First-principles data

crystal; space group; functional; formation energy [eV per atom]; measured
MnGaAl₂; I4/mmm; DFT (r2SCAN); -0.18; -
double perovskite La₂MgGeO₆; -; hybrid DFT (HSE06); -2.95; -
BaLa₈; I4/mmm; r2SCAN+rVV10; 0.06; -
Y₂OsIr₃; R3̄m; DFT (r2SCAN); -0.72; -
KNi₄Ge₃; P4/mmm; DFT (r2SCAN); -0.14; -
La2NH3; I-42d; hybrid DFT (HSE06); -0.94; -
MnTaTe; F4̄3m; DFT (r2SCAN); 0.02; -
Li₂UMo₂O₁₀; P1̄; DFT (r2SCAN); -2.52; formation enthalpy -3456 kJ/mol (powder, 298 K, HF solution calorimetry)
CeTbSe3; Fddd; DFT (r2SCAN); -2.17; -
Hf₅Ti₂N₈; Immm; DFT (r2SCAN); -1.88; -
K₂₃Tl(CN₂)₁₂; Cm; DFT (r2SCAN); -0.57; -
Ba5Nb16O23F2; I4/mmm; DFT (r2SCAN); -2.68; -
Ta₄MnSi₃; I4/mcm; DFT (r2SCAN); -0.61; -
δ-Pd2Al3; P-3m1; DFT (r2SCAN); -0.80; -
CrMn₇Si₂B₃; Pmmn; DFT (r2SCAN); -0.31; -
HgTe₂; P3₂21; r2SCAN+rVV10; -0.07; -